First-principles data

formula & space group & system & functional & remark & result & measured \\
\hline
LaRu3GeSi & P6/mmm & - & PBEsol & - & computed electronic band gap 0.00 eV & - \\
orthorhombic ordered Si$_{0.5}$Ge$_{0.5}$O$_{2}$ & Cmmm, no. 65 & -1.5% uniaxial strain along [001] & PBE & - & ε$_{s}$ 13.7 & - \\
monoclinic WS$_{2}$ & P2$_{1}$/c, no. 14 & - & PBEsol & - & cell volume per atom 16.7 Å³/atom & WS2 (R3m): volume = 17.74 Å³/atom (diffraction) \\
orthorhombic Fe$_{2}$PtNi & Pmmm, no. 47 & - & PBEsol & - & distance from platinum to the furthest atom in its first coordination sphere 2.618 angstrom & - \\
TiSi & Cmmm & +2.25% biaxial strain in the (001) plane, other dimensions held & r2SCAN & without LO-TO splitting & top zone-centre optical mode 344 cm^-1 & - \\
EuSrO2 & P4/mmm & - & r2SCAN & - & net magnetization 1.75 μB/atom & - \\
cubic LiCaIn$_{2}$ & F-43m, no. 216 & - & PBEsol & - & formation enthalpy -0.31 eV per atom & - \\
trigonal IrCo$_{2}$ & P-3m1, no. 164 & +1.2% uniaxial strain along [0001] & LDA & not the ground state & net magnetization 0.95 μB/atom & - \\